Computed values

When a neutral O monovacancy in trigonal CaIr2O6 (P-31m) (at the O-rich extreme) is calculated with r2SCAN meta-GGA, the formation energy is 3.00 eV.
When triclinic PbMg3Be8Te12 (P1) is calculated with HSEsol, the volume is 25.7 Å³/atom.
We ran r2SCAN+rVV10 on monoclinic BiZn7O3F13 (P21) and found that its net magnetic moment is 0.00 μB/atom.
When K3Zr8O8N4 (P-3m1) is calculated with r2SCAN meta-GGA, the volume is 14.1 Å³/atom.
We ran the study of a defect (r2SCAN+rVV10, against HSE06's band edges) on the H interstitial in tetragonal Ag2AuTaTe4 (P-42m) and found that its defect's formation energy in mid-gap, under the growth that favours it is 1.51 eV.
We ran r2SCAN+rVV10 on triclinic Ag3SF (P-1) and found that its density is 7.62 g/cm³, its energy above competing phases is -15 meV/atom and its cohesive energy is 3.26 eV/atom.
Experiment gives ThCo (Cmcm) a volume of 21.16 Å³/atom (diffraction). We ran r2SCAN+rVV10 on tetragonal ThCo (I41/amd) and found that its volume is 20.1 Å³/atom.
Measurements on V2O5 (Pmmn) find a smallest direct gap of 2.3 eV (powder, diffuse reflectance). Measurements on V2O5 (rhombic, Pmmn) find a density of 3.357 g/cm³ (291 K). When zeta-vanadia is calculated with r2SCANh, the computed least direct gap is 2.99 eV and the density is 3.49 g/cm³.